According to HSE06, Sn2SiGeO8 (space group Pmma) has a unit-cell parameter a of 6.332 angstrom, a lattice parameter b of 2.988 angstrom, a lattice parameter c of 12.96 angstrom, a mass density of 6.313 g/cm^3 and a mean NN distance of 1.874 angstrom. At the PBEsol level, tetragonal Y5NiSe4 (space group I4/m, No. 87) shows a unit-cell parameter a of 8.937 angstrom, a lattice parameter c of 5.709 angstrom, a mass density of 5.965 g/cm^3 and a mean NN distance of 2.756 angstrom. According to PBEsol, tetragonal MnCuSn (space group I4mm, No. 107) (P = 8 GPa) has a unit-cell parameter a of 3.131 angstrom, a lattice parameter c of 8.849 angstrom, a mass density of 9.079 g/cm^3, a mean NN distance of 2.599 angstrom and an average nearest-neighbor distance at the 10-coordinate Mn site of 2.709 angstrom. At the r2SCAN level, Pt4NiAg (space group P4/mmm) (no spin) shows a unit-cell parameter a of 2.760 angstrom, a mass density of 17.70 g/cm^3 and a mean NN distance of 2.672 angstrom. At the PBEsol level, hexagonal UV2 (space group P6/mmm, No. 191) shows a unit-cell parameter a of 4.681 angstrom, a lattice parameter c of 2.489 angstrom, a mass density of 11.95 g/cm^3 and a mean NN distance of 2.489 angstrom. According to HSE06, tetragonal CdZrN2 (space group I41/amd, No. 141) (+0.5% [001] uniaxial strain) has a unit-cell parameter a of 4.537 angstrom, a lattice parameter c of 10.04 angstrom, a mass density of 7.447 g/cm^3, a mean NN distance of 2.228 angstrom, a minimum first-shell distance around N of 2.208 angstrom and a longest N bond length in the first coordination shell of 2.288 angstrom. According to r2SCAN, Nb2Ni2Zn3 (space group C2/m) (+1% uniaxial strain along [010]) has a unit-cell parameter a of 8.666 angstrom, a lattice parameter b of 3.967 angstrom, a lattice parameter c of 6.149 angstrom, a mass density of 8.440 g/cm^3, a mean NN distance of 2.439 angstrom and a minimum first-shell distance around Ni of 2.403 angstrom. According to r2SCAN, SrGeF6 (space group R-3m) has a unit-cell parameter a of 7.099 angstrom, a lattice parameter c of 6.825 angstrom, a mass density of 4.587 g/cm^3 and a mean NN distance of 1.912 angstrom. At the r2SCAN level, orthorhombic CaZrO3 (space group Pnma) (+1.6% uniaxial strain along [010]) shows a unit-cell parameter a of 5.762 angstrom, a lattice parameter b of 8.150 angstrom, a lattice parameter c of 5.566 angstrom, a mass density of 4.556 g/cm^3, a mean NN distance of 2.151 angstrom and a minimum first-shell distance around O of 2.093 angstrom. Experiment gives CaZrO3 (Pnma) a = 5.761, b = 8.021, c = 5.594 Å (on the paper's own axes). Experiment gives unstrained CaZrO3 (perovskite type, Pnma) a density of 4.621 g/cm³ (X-ray cell volume). At the HSE06+D3 level, orthorhombic VNO2F6 (space group Cmmm, No. 65) (P = 1 GPa) shows a unit-cell parameter a of 6.783 angstrom, a lattice parameter b of 6.707 angstrom, a lattice parameter c of 5.421 angstrom, a mass density of 2.840 g/cm^3, a mean NN distance of 1.576 angstrom and a minimum first-shell distance around N of 1.121 angstrom. At the PBEsol level, triclinic NaSbV4O12 (space group P-1, No. 2) (biaxial ε_∥ = +3%, (001) plane) shows a unit-cell parameter a of 5.541 angstrom, a lattice parameter b of 7.374 angstrom, a lattice parameter c of 7.160 angstrom, a mass density of 3.351 g/cm^3, a mean NN distance of 1.776 angstrom and a minimum first-shell distance around Sb of 2.209 angstrom. According to HSE06, K2CuAuCl6 (space group I4/mmm) (+1% biaxial strain in the (001) plane) has a unit-cell parameter a of 7.240 angstrom, a lattice parameter c of 10.65 angstrom, a mass density of 3.280 g/cm^3, a mean NN distance of 2.534 angstrom, a minimum first-shell distance around K of 3.656 angstrom and a longest K bond length in the first coordination shell of 3.702 angstrom. At the r2SCAN level, orthorhombic W2Co3PtNi2 (space group Pmm2, No. 25) (-0.75% [001] uniaxial strain) shows a unit-cell parameter a of 3.516 angstrom, a lattice parameter b of 5.280 angstrom, a lattice parameter c of 5.212 angstrom, a mass density of 14.71 g/cm^3, a mean NN distance of 2.499 angstrom and a minimum first-shell distance around Co of 2.466 angstrom. According to HSE06, tetragonal RbCdCl2Br (space group P4/mmm, No. 123) (-1% [001] uniaxial strain) has a unit-cell parameter a of 5.257 angstrom, a lattice parameter c of 5.490 angstrom, a mass density of 3.817 g/cm^3, a mean NN distance of 2.869 angstrom, a minimum first-shell distance around Cd of 2.628 angstrom and a longest Cd bond length in the first coordination shell of 2.745 angstrom. At the r2SCAN level, orthorhombic Ta5Mo (space group Cmmm, No. 65) (P = 12 GPa) shows a unit-cell parameter a of 4.571 angstrom, a lattice parameter b of 13.71 angstrom, a lattice parameter c of 3.209 angstrom, a mass density of 16.52 g/cm^3, a mean NN distance of 2.759 angstrom and a minimum first-shell distance around Mo of 2.723 angstrom. At the r2SCAN level, hexagonal SrMg6Zn4 (space group P-6m2, No. 187) shows a unit-cell parameter a of 7.736 angstrom, a lattice parameter c of 4.487 angstrom, a mass density of 3.534 g/cm^3 and a mean NN distance of 2.806 angstrom. According to r2SCAN, tetragonal In2AlSe4 (space group I-4, No. 82) (biaxial ε_∥ = +1.5%, (001) plane) has a unit-cell parameter a of 6.228 angstrom, a lattice parameter c of 10.63 angstrom, a mass density of 4.612 g/cm^3, a mean NN distance of 2.493 angstrom, a minimum first-shell distance around In of 2.607 angstrom and a longest In bond length in the first coordination shell of 2.841 angstrom. According to r2SCAN, CoGaAl (space group P42/mmc) has a unit-cell parameter a of 4.079 angstrom, a lattice parameter c of 5.237 angstrom, a mass density of 5.934 g/cm^3, a mean NN distance of 2.423 angstrom, a minimum first-shell distance around Co of 2.423 angstrom and a longest Co bond length in the first coordination shell of 2.618 angstrom. According to HSE06, monoclinic Ca2BiNbO6 (space group C2/m, No. 12) (-2% [010] uniaxial strain) has a unit-cell parameter a of 9.895 angstrom, a lattice parameter b of 5.733 angstrom, a lattice parameter c of 5.794 angstrom, a mass density of 5.780 g/cm^3, a mean NN distance of 2.086 angstrom and a minimum first-shell distance around Ca of 2.346 angstrom. At the HSE06+D3 level, rhombohedral SnBiSe3 (space group R-3, No. 148) (biaxial ε_∥ = +1.6%, (0001) plane) shows a unit-cell parameter a of 7.136 angstrom, a lattice parameter c of 20.68 angstrom, a mass density of 6.167 g/cm^3, a mean NN distance of 2.641 angstrom, a minimum first-shell distance around Bi of 2.967 angstrom and a longest Bi bond length in the first coordination shell of 3.018 angstrom. According to r2SCAN, rhombohedral Ga2Al3NAs4 (space group R3m, No. 160) has a unit-cell parameter a of 3.850 angstrom, a lattice parameter c of 47.09 angstrom, a mass density of 4.401 g/cm^3 and a mean NN distance of 2.281 angstrom. At the HSE06 level, trigonal Cd5HgS4Se2 (space group P3m1, No. 156) shows a unit-cell parameter a of 4.236 angstrom, a lattice parameter c of 20.70 angstrom, a mass density of 5.413 g/cm^3 and a mean NN distance of 2.573 angstrom. At the HSE06 level, Cd3Zn2Te4Se (space group Cm) (at 1.5 GPa) shows a unit-cell parameter a of 14.57 angstrom, a lattice parameter b of 4.400 angstrom, a lattice parameter c of 10.86 angstrom, a mass density of 5.787 g/cm^3, a mean NN distance of 2.642 angstrom and a minimum first-shell distance around Zn of 2.467 angstrom. At the r2SCAN level, Hf3Ta3Si4 (space group Amm2) (+2% uniaxial strain along [100]) shows a unit-cell parameter a of 3.714 angstrom, a lattice parameter b of 9.546 angstrom, a lattice parameter c of 9.491 angstrom, a mass density of 11.75 g/cm^3, a mean NN distance of 2.551 angstrom and a minimum first-shell distance around Ta of 2.627 angstrom.